DFT results

r²SCAN run on hexagonal SrBe3O4 (strontium beryllium oxide) (P-62c) finished: ε∞ = 2.98, minimum optical phonon frequency at q = 0 = 98 cm^-1, maximum phonon frequency ω_max at Γ (with NAC) = 1109 cm^-1, average frequency of the IR-active modes = 225 cm^-1
r²SCAN run on orthorhombic CaAlO(BO3) (Pccn) finished: ε∞ = 2.55, minimum optical phonon frequency at q = 0 = 46 cm^-1, maximum phonon frequency ω_max at Γ (with NAC) = 1403 cm^-1
HSE06 run on monoclinic TiSb2O5 (P21/m) finished: ε∞ = 3.39, minimum optical phonon frequency at q = 0 = 19 cm^-1, maximum phonon frequency ω_max at Γ (with NAC) = 940 cm^-1
r²SCAN run on orthorhombic CaTiO3 (calcium titanium oxide) (Pbcm) finished: ε∞ = 5.36, minimum optical phonon frequency at q = 0 = 51 cm^-1, maximum phonon frequency ω_max at Γ (with NAC) = 827 cm^-1, average frequency of the IR-active modes = 72 cm^-1; vs experiment: CaTiO3 (Pnma): electronic permittivity 5.7 (single crystal, infrared reflectivity fit)
r²SCAN run on orthorhombic Zn2SiO4 (Pnma) finished: ε∞ = 3.40, minimum optical phonon frequency at q = 0 = -20 cm^-1, maximum phonon frequency ω_max at Γ (with NAC) = 1036 cm^-1
HSEsol run on Rb4LiSn8TeBr3Cl16 (P1) finished: ε∞ = 4.01, minimum optical phonon frequency at q = 0 = 14 cm^-1, maximum phonon frequency ω_max at Γ (with NAC) = 387 cm^-1
r2SCANh run on tetragonal MgAu2O4 (magnesium gold oxide) (I41/a) finished: ε∞ = 6.25, minimum optical phonon frequency at q = 0 = -77 cm^-1, maximum phonon frequency ω_max at Γ (with NAC) = 703 cm^-1
r²SCAN run on triclinic ZrTiNb2O6N2 (P-1) finished: ε∞ = 7.34, minimum optical phonon frequency at q = 0 = 116 cm^-1, maximum phonon frequency ω_max at Γ (with NAC) = 819 cm^-1
r²SCAN run on rhombohedral Cs2Rb3KTa2O8 (R3) finished: ε∞ = 2.56, minimum optical phonon frequency at q = 0 = 24 cm^-1, maximum phonon frequency ω_max at Γ (with NAC) = 841 cm^-1
r2SCANh run on triclinic TlScZr3Ti4O16 (P1) finished: ε∞ = 3.51, minimum optical phonon frequency at q = 0 = 24 cm^-1, maximum phonon frequency ω_max at Γ (with NAC) = 865 cm^-1
r²SCAN run on tetragonal Sr2BeSi2O7 (P-421m) finished: ε∞ = 2.82, minimum optical phonon frequency at q = 0 = 76 cm^-1, maximum phonon frequency ω_max at Γ (with NAC) = 1094 cm^-1
r²SCAN run on pyrochlore WO3 finished: ε∞ = 5.34, minimum optical phonon frequency at q = 0 = -174 cm^-1, maximum phonon frequency ω_max at Γ (with NAC) = 986 cm^-1; vs experiment: WO3 (P21/c): electronic permittivity 5 (300 K)